With r2SCAN meta-GGA, we obtain for Cs2LiIrBr6 (space group P-3m1, No. 164) a lowest Γ-point phonon frequency excluding acoustic modes (imaginary reported as negative) of 39.16 cm^-1, an ε∞ (isotropic average) of 3.343, a direction-averaged n(0) of 1.828 and a birefringence (ne − no) of 0.000.
With PET-MAD-S 1.6 (machine-learned potential), we obtain for Cd3HgS2Se2 (space group R3m, No. 160) an E_f of -0.64 eV/atom.
Calculations on Ni3PdC (space group Pm-3m, No. 221) with HSE06 hybrid DFT (remark: without LO-TO splitting) yield a highest Γ-point phonon frequency of 333 cm^-1.
Calculations on Hf2Zr3MoN6 (space group P-62m, No. 189) with HSEsol yield a calculated band gap of 0.00 eV.
With SevenNet-l3i5 (machine-learned potential), we obtain for LiAgCu (space group P3m1, No. 156) (remark: without LO-TO splitting) a highest Γ-point phonon frequency of 414 cm^-1.
With DFT-LDA, we obtain for argutite (GeO2) (under uniaxial strain of +2.4% in the [110] direction) a calculated direct band gap of 1.456 eV. In experiments on unstrained GeO2 (rutile, P42/mnm), the band gap is 4.68 eV (10 K, optical absorption).
With HSE06 hybrid DFT, we obtain for Ni2CuGa (space group I4/mmm, No. 139) a calculated band gap of 0.00 eV.
With DFT (PBEsol), we obtain for La2NiO2 (space group I4/mmm) a mean atomic volume of 19.5 Å3/atom.
Calculations on B11 TiAu with vdW-DF3-opt2 yield a density of states within about 0.2 eV of the Fermi energy of 0.528 states/eV per atom and an average Fermi velocity of 4.235 10⁵ m/s.
Calculations on KAgBiCl6 (space group C2, No. 5) with HSE06 hybrid DFT yield an E_f of -1.02 eV/atom.
Calculations on HfTiMoNi (space group P4mm, No. 99) (lattice fixed to that of HfTiMoPd) with r2SCAN+SOC yield a calculated band gap of 0.00 eV.
Calculations on InHCl (space group I4/mmm, No. 139) (under 4 GPa) with PET-OMAD-S (machine-learned potential) yield a mean atomic volume of 18.7 Å3/atom.
Calculations on Sc3ZnO (space group Pm-3m, No. 221) with vdW-DF-C09 yield an E_f of -1.58 eV/atom.
With HSE06 hybrid DFT, we obtain for thortveitite-type In2Ge2O7 ([100]–[010] shear strain: +1.2%) (remark: without LO-TO splitting) a highest Γ-point phonon frequency of 1029 cm^-1.
Calculations on TiNbSnC (space group P-3m1, No. 164) with DFT (PBEsol) yield an E_f of -0.68 eV/atom.
Calculations on SrMnGe (space group P4/nmm) (-1% uniaxial strain along [001]) with AM05 yield a density of states within about 0.2 eV of the Fermi energy of 0.651 states/eV per atom, a spin polarisation in the vicinity of the Fermi level of -34.62 % and a largest atomic spin magnetic moment of 2.242 Bohr magnetons. In the lab, unstrained SrMnGe (P4/nmm) shows an ordered moment of 3.29 μB (for Mn, at a low temperature, by neutron diffraction).
With DFT (PBEsol), we obtain for NbMoIr2Al4 (space group P-4m2) (remark: without LO-TO splitting) a highest Γ-point phonon frequency of 397 cm^-1.
With DFT (PBEsol), we obtain for CdZn2Se3 (space group Imm2, No. 44) (under 1 GPa) a mean atomic volume of 23.7 Å3/atom.
With r2SCAN meta-GGA, we obtain for CaTiPt2Sn (space group I-4m2) a mass per unit volume of 9.593 g/cm^3, a mean nearest-neighbor separation of 2.743 Å, a unit-cell parameter a of 4.198 Å, a c of 11.72 Å and an average of the 4 shortest interatomic distances from the Sn site of 2.667 Å.
With PET-OMAD-S (machine-learned potential), we obtain for ordered Mg0.75Cd0.25S (space group P-43m, No. 215) (under uniaxial strain of -2.25% in the [001] direction) a strain energy Es of 0.928 meV per atom and a longitudinal stress in uniaxial tension (+) or compression (−) of -0.551 GPa.
Calculations on body-centered cubic Na (biaxial ε∥ = -0.75%, (111) plane) with HISS (remark: doubtful: differences from other cells or methods may come from unequal k-meshes, smearings or other settings) yield an avg. in-plane stress (+ = tension) of -0.146 GPa.
With HSE06+BSE, we obtain for wurtzite BeTe (space group P63mc) a n(589 nm) with excitonic effects of 2.933. In experiments on BeTe (F-43m), the refractive index is 2.65 (at 589 nm).
With HSE06+D3(BJ), we obtain for P2OS2 (space group Cmc21, No. 36) a lowest Γ-point phonon frequency excluding acoustic modes (imaginary reported as negative) of 46.87 cm^-1.
With DFT (PBEsol), we obtain for hexagonal Na3Sb (under 4 GPa) (remark: without LO-TO splitting) a highest Γ-point phonon frequency of 239 cm^-1.
With DFT (PBEsol), we obtain for VRuSi (space group I4mm, No. 107) (lattice fixed to that of MoRuSi) a density of states within about 0.2 eV of the Fermi energy of 0.791 states/eV per atom, an average Fermi velocity of 2.872 10⁵ m/s, a direction-averaged Drude plasma frequency of 4.055 eV, a Drude ħω_p (ab-plane component) of 3.775 eV, a c-axis unscreened plasma energy of 4.565 eV and an orientation-averaged ρλ product of 11.07 10⁻¹⁶ Ω m².
With r2SCAN-L, we obtain for PtNiSi2 (space group Pmc21, No. 26) a mean atomic volume of 13.7 Å3/atom.
Calculations on HfCoZn (space group Cmcm, No. 63) (ε = +1.5% along [100], all other strain components zero) with SevenNet-l3i5 (machine-learned potential) yield a strain energy Es of 2.026 meV per atom and a longitudinal stress in uniaxial tension (+) or compression (−) of 2.840 GPa.
With DFT (PBEsol), we obtain for fluorite-type LaH2 a density of states within about 0.4 eV of the Fermi energy of 0.311 states/eV per atom, a direction-averaged Drude plasma frequency of 3.927 eV and an orientation-averaged ρλ product of 16.88 10⁻¹⁶ Ω m². Measurements on LaH2 (Fm-3m) find a plasma energy of 3.88 eV (film, ellipsometry).
Calculations on VMnIrNi (space group Pmmm, No. 47) (ε = +2% along [100], all other strain components zero) with WC (remark: doubtful) yield a total magnetic moment per atom of 0.47 μB per atom.
With optB88-vdW, we obtain for LiScCl4 (space group P2/m, No. 10) an E_f of -2.36 eV/atom.
With r2SCAN-L, we obtain for HfZrTa2Ge2 (space group I4mm) a density of states within about 0.2 eV of the Fermi energy of 0.434 states/eV per atom.
With r2SCAN meta-GGA, we obtain for Tl2ZrF6 (space group P-3m1, No. 164) (under 5 GPa) a unit-cell parameter a of 5.918 Å, a c of 4.577 Å, a mass per unit volume of 7.344 g/cm^3, a mean nearest-neighbor separation of 2.163 Å, a min. F–1NN distance of 2.006 Å and a distance from F to its farthest first-shell neighbor of 2.006 Å.